DFT results

As measured, BaCd2As2 (P-3m1) has a band gap of 0.73 eV (powder, photoluminescence). With LDA, we obtain for CaAl2Si2-type BaCd2As2 in P-3m1 a calculated minimum direct energy gap of 0.244 eV.